DFT results

formula & space group & system & theory & remark & result & experiment \\
\hline
FeIr2Ni & P4/mmm & - & DFT (r2SCAN) & not the ground state & magnetization M 1.1 μB/atom & - \\
TiCo2Ta & P4/mmm & - & DFT (PBEsol) & not the ground state & mean density of states in a window of roughly ±0.2 eV centred on EF 1.375 states/eV per atom; average band velocity magnitude at EF 2.904 10⁵ m/s; spin polarization ratio near the Fermi energy -3.04 %; maximum local spin moment 0.753 μB & - \\
HfTaGeO6 & Imm2 & at 5 GPa & PET-OMat-S (machine-learned potential) & - & volume 10 Å³/atom & - \\
CoBr2 (cobalt dibromide) & - & isolated sheet, +1.6% uniaxial strain along the shortest lattice vector & revPBE & - & ionization potential (IP) 5.7 eV & - \\
MgCr2S4 (magnesium thiochromite) & Fd-3m & constrained to the CdCr2S4 lattice & DFT (r2SCAN) & without LO-TO splitting & highest-frequency Γ mode without LO–TO splitting 367 1/cm & - \\
skutterudite rhodium triantimonide & - & +2.4% equibiaxial strain in (001) & DFT (LDA) & - & volume 25 Å³/atom & unstrained RhSb3 (Im-3): volume = 24.59 Å³/atom (diffraction) \\
TiTaC2 & P4/mmm & - & DFT (r2SCAN) & - & single-crystal elastic constant C13 123.5 GPa; single-crystal elastic constant C33 673.5 GPa; single-crystal elastic constant C44 211.6 GPa; ν_VRH 0.197; vL (polycrystal) 7.888 km/s; polycrystalline transverse sound velocity 4.845 km/s & - \\
NbSTe & P-6m2 & - & DFT (LDA) & - & mean density of states in a window of roughly ±0.2 eV centred on EF 1.154 states/eV per atom & - \\
TiSSe & - & sheet, -1.2% uniaxial strain in its plane, at right angles to a shortest lattice vector & LDA+SOC & - & mean density of states in a window of roughly ±0.2 eV centred on EF 0.232 states/eV per atom & - \\
zinc-blende gallium(III) arsenide & F-43m & -2.4% equibiaxial strain in (001) & GLLB-SC & - & hole conductivity effective mass (directional harmonic mean) 0.085 m_0 & unstrained GaAs (F-43m): hole mass = 0.47 m_e (averaged mass) \\
CrNbS2O10 & P4 & - & DFT (PBE) & - & magnetization M 0.2 μB/atom & - \\
HfZr3Se8 & P-43m & at 1 GPa & HSE06@PBE & - & calculated direct gap Eg,dir 1.515 eV & - \\
Ti2Te3 & P-31c & +0.8% strain applied along the [0001] axis & PET-OMat-S (machine-learned potential) & - & volume 26 Å³/atom & - \\
α-lithia & - & at 3 GPa & GLLB-SC & - & calculated direct gap Eg,dir 9.523 eV & - \\
Gd2PrRu & Pnma & - & PBE+U & - & length of lattice vector a 7.390 Å; length of lattice vector b 9.566 Å; unit-cell edge length c 6.458 Å & - \\
C54 titanium disilicide & Fddd & - & DFT (PBE) & - & mean density of states in a window of roughly ±0.2 eV centred on EF 0.368 states/eV per atom & - \\
β-cupric pyrophosphate & C2/m & at 12 GPa & DFT (PBEsol) & doubtful & spin polarization ratio near the Fermi energy -54.54 % & - \\
TaNbC2 & Imm2 & - & DFT (PBEsol) & - & frequency of the lowest Γ-point optical mode (negative values denote imaginary frequencies) 124.3 1/cm & - \\
pyrochlore cadmium pyroantimonate & - & -3% equibiaxial strain in (001), other strain components zero & HSE06@PBE & - & calculated VBM–CBM gap 2.3 eV & - \\
Ga4PAsSb2 & Pm & -2.4% strain applied along the [100] axis & PBE+D3 & - & elastic strain energy 2.948 meV per atom; uniaxial tensile stress (negative in compression) -1.435 GPa & - \\
YScTa2O8 & P2 & - & DFT (PBE) & doubtful & hole conductivity effective mass (directional harmonic mean) 2.802 m_0 & - \\
FePt2Ni & Pmmm & - & PET-OMat-S (machine-learned potential) & - & volume 13 Å³/atom & - \\
Al3AsSb2 & Imm2 & - & revPBE+D3(BJ) & - & calculated VBM–CBM gap 1.1 eV & - \\
EuTa2O6 & P4/mmm & -0.8% equibiaxial strain in (001) & DFT (PBE) & - & mean density of states in a window of roughly ±0.2 eV centred on EF 0.453 states/eV per atom; spin polarization ratio near the Fermi energy 78.89 %; maximum local spin moment 6.486 μB; elastic strain energy 2.539 meV per atom; average of the two in-plane principal stresses (tension taken as positive) -3.362 GPa & - \\